Calculations on GaAlN2 (space group R3m) (at 2 GPa) with r2SCAN yield a mean atomic volume of 11 Å3/atom.

Calculations on monoclinic As2Se3 (space group C2/m, No. 12) (-1.5% uniaxial strain along [010]) with MACE-MPA-0+D3(BJ) (machine-learned potential) yield a mean atomic volume of 24 Å3/atom. In experiments on unstrained As2Se3 (C2/m), the volume is 23.13 Å³/atom (diffraction).

Calculations on orthorhombic Li3Ti3Ir3SnSi2 (space group Imm2, No. 44) (+0.75% biaxial strain in the (100) plane) with PET-OMAD-S (machine-learned potential) yield a mean atomic volume of 14 Å3/atom.

Calculations on monoclinic LuScAu2O6 (space group P2/m, No. 10) (+1.5% biaxial strain in the (100) plane) with r2SCAN+SOC yield a mean atomic volume of 14 Å3/atom.

With r2SCAN, we obtain for Cd3HgSTe3 (space group P3m1) a mean atomic volume of 33 Å3/atom.

Calculations on rhombohedral Ca4N2ClI (space group R-3m, No. 166) (+2.4% biaxial strain in the (11-20) plane) with PBEsol yield a mean atomic volume of 21 Å3/atom.

Calculations on tetragonal ZrAuGa2 (space group P4/mmm, No. 123) (at 1.5 GPa) with PET-MAD-S 1.6 (machine-learned potential) yield a mean atomic volume of 17 Å3/atom.

With LAK, we obtain for cubic Ba3GeN (space group Pm-3m, No. 221) a mean atomic volume of 34 Å3/atom.

With r2SCAN, we obtain for tetragonal In4NAs2Bi (space group I-4, No. 82) a mean atomic volume of 27 Å3/atom.

With HSE06, we obtain for orthorhombic V2NiPt2Pd (space group Pmm2, No. 25) a mean atomic volume of 13 Å3/atom.

Calculations on LiCuSc2S4 (space group I-42m) with LDA yield a mean atomic volume of 20 Å3/atom.

Calculations on SrAg5 (space group P6/mmm) with LDA yield a mean atomic volume of 20 Å3/atom. When SrAg5 (P6/mmm) is measured, the volume is 21.47 Å³/atom (diffraction).

Calculations on ScGe2NbO8 (space group I-4m2) with r2SCAN yield a mean atomic volume of 11 Å3/atom.

With mBEEF, we obtain for rhombohedral Ca2Pt3Rh (space group R-3m, No. 166) a mean atomic volume of 18 Å3/atom.

Calculations on Fr2CdH4 (space group I4/mmm) with HISS yield a mean atomic volume of 21 Å3/atom.

With GFN1-xTB (tight binding), we obtain for Ti4ZrN4 (space group I4/m) (-1.5% biaxial strain in the (001) plane) a mean atomic volume of 10 Å3/atom.

Calculations on tetragonal CrN (space group I4/mmm, No. 139) with SevenNet-l3i5 (machine-learned potential) yield a mean atomic volume of 9 Å3/atom. Experimentally, CrN (Fm-3m) has a volume of 8.92 Å³/atom (diffraction).

With PET-OMAD-S (machine-learned potential), we obtain for tetragonal Pd2Au2Al (space group I4/mmm, No. 139) a mean atomic volume of 15 Å3/atom.

With LDA, we obtain for cubic CsRbS (space group F-43m, No. 216) a mean atomic volume of 38 Å3/atom.

Calculations on InAl3N3As (space group P3m1) with BEEF-vdW yield a mean atomic volume of 15 Å3/atom.

With PBEsol, we obtain for BaS2 (space group Immm) a mean atomic volume of 29 Å3/atom. In experiments on BaS2 (C2/c), the volume is 29.04 Å³/atom (diffraction).

With PBEsol, we obtain for AlP2 (space group P6/mmm) a mean atomic volume of 15 Å3/atom.

Calculations on trigonal In5AlAs3P3 (space group P3m1, No. 156) with r2SCAN yield a mean atomic volume of 26 Å3/atom.

Calculations on orthorhombic PtSiS (space group Pca21, No. 29) with r2SCAN yield a mean atomic volume of 16 Å3/atom.